First-principles data

RbLaSn2O6 (P4/mmm) by SevenNet-l3i5 (machine-learned potential) → volume 14.0 Å³/atom
CoNiSi4 (cobalt nickel silicide) (R-3m), +3% biaxial strain in the (10-10) plane by PBE → volume 13.5 Å³/atom
LiIr6P4 (lithium iridium phosphide) (P-6m2) by r²SCAN → volume 14.0 Å³/atom
TaWN2 (tantalum tungsten nitride) (Pmm2), Pmm2 order with 50% unlike pairs by PET-MAD-S 1.6 (machine-learned potential) → volume 10.4 Å³/atom
Sr2Ti2Sb2OF2 (I4/mmm) by PBE → volume 20.0 Å³/atom
SnSi11 (tin silicide) (C222) by r²SCAN → volume 16.3 Å³/atom
Ti2NbCo9 intermetallic (Cmmm) by PBEsol → volume 11.1 Å³/atom
InGaAl2O6 (indium gallium aluminum oxide) (R3), -1.5% biaxial strain in the (0001) plane by PBEsol → volume 9.6 Å³/atom
copper zinc tin selenide (Cu2ZnSnSe4) (Amm2) by PBE → volume 24.0 Å³/atom; vs experimental value: Cu2ZnSnSe4 (I-42m): volume 22.93 Å³/atom (diffraction)
MgZnAsF (P3m1), at 4 GPa by SevenNet-0 (machine-learned potential) → volume 19.6 Å³/atom
Cd2AsCl (P3m1), +2% uniaxial strain along [0001] by PW91 → volume 31.4 Å³/atom
GdFe4Al8 intermetallic (I4/mmm), -2.4% biaxial strain in the (001) plane by MACE-MPA-0 (machine-learned potential) → volume 14.1 Å³/atom
InGa3Se2S2 (P3m1), at 3 GPa by PBE+D3(BJ) → volume 22.4 Å³/atom
ordered Sc0.8In0.2N (R-3m) by PBEsol → volume 11.4 Å³/atom
NiIn4 (Ccce), +2% biaxial strain in the (001) plane by PBE → volume 24.6 Å³/atom
aluminium oxide (Al2O3) (R3m), +0.75% biaxial strain in the (0001) plane by SevenNet-l3i5 (machine-learned potential) → volume 9.4 Å³/atom; vs experimental value: unstrained Al2O3 (R-3c): volume 8.49 Å³/atom (diffraction)
ordered In0.75Ga0.25N (P3m1) by GFN1-xTB (tight binding) → volume 16.1 Å³/atom
Sn2PbSi (R3m), -1% uniaxial strain along [0001] by r²SCAN → volume 32.5 Å³/atom
Pb2SSe (P4/mmm), at 3 GPa by LDA → volume 24.7 Å³/atom
calcium pyroniobate (Ca2Nb2O7) (Fd-3m), +0.5% biaxial strain in the (110) plane by MACE-MPA-0+D3(BJ) (machine-learned potential) → volume 13.4 Å³/atom; vs experimental value: unstrained Ca2Nb2O7 (Fd-3m): volume 12.56 Å³/atom (diffraction)
Ge2Ga2S5 (P-3m1) by LDA → volume 18.2 Å³/atom
Li2AgNbO4 (P-6m2) by PET-MAD-S 1.6 (machine-learned potential) → volume 13.0 Å³/atom
Zr3N2O3 (Cmc21) by PBE → volume 14.6 Å³/atom
ordered Ta0.5Nb0.5 (P4/nmm) by MACE-MPA-0 (machine-learned potential) → volume 18.3 Å³/atom
In8Te3Se3S2 (Pm), +2% biaxial strain in the (001) plane by PBE+D3(BJ) → volume 31.4 Å³/atom
indium gallium zinc oxide (InGaZnO4) (R3m), +0.5% uniaxial strain along [11-20] by SevenNet-l3i5 (machine-learned potential) → volume 12.2 Å³/atom
CuAl (Fd-3m) by LDA → volume 12.9 Å³/atom; vs experimental value: CuAl (C2/m): volume 14.03 Å³/atom (diffraction)
BaHg intermetallic (Pm-3m) by PBE+D4 → volume 35.6 Å³/atom
Ga7N2P3As2 (Imm2) by PET-OMat-S (machine-learned potential) → volume 18.7 Å³/atom
PbSiC2 (P3m1), -1% biaxial strain in the (0001) plane by PBEsol → volume 13.7 Å³/atom
FeCo4 (I4/mmm), +1% uniaxial strain along [100] by MACE-MPA-0 (machine-learned potential) → volume 11.3 Å³/atom
fluorite-type cobalt disilicide, at 12 GPa by GFN1-xTB (tight binding) → volume 12.9 Å³/atom; vs experimental value: CoSi2 (Fm-3m) at ambient pressure: volume 12.87 Å³/atom (diffraction)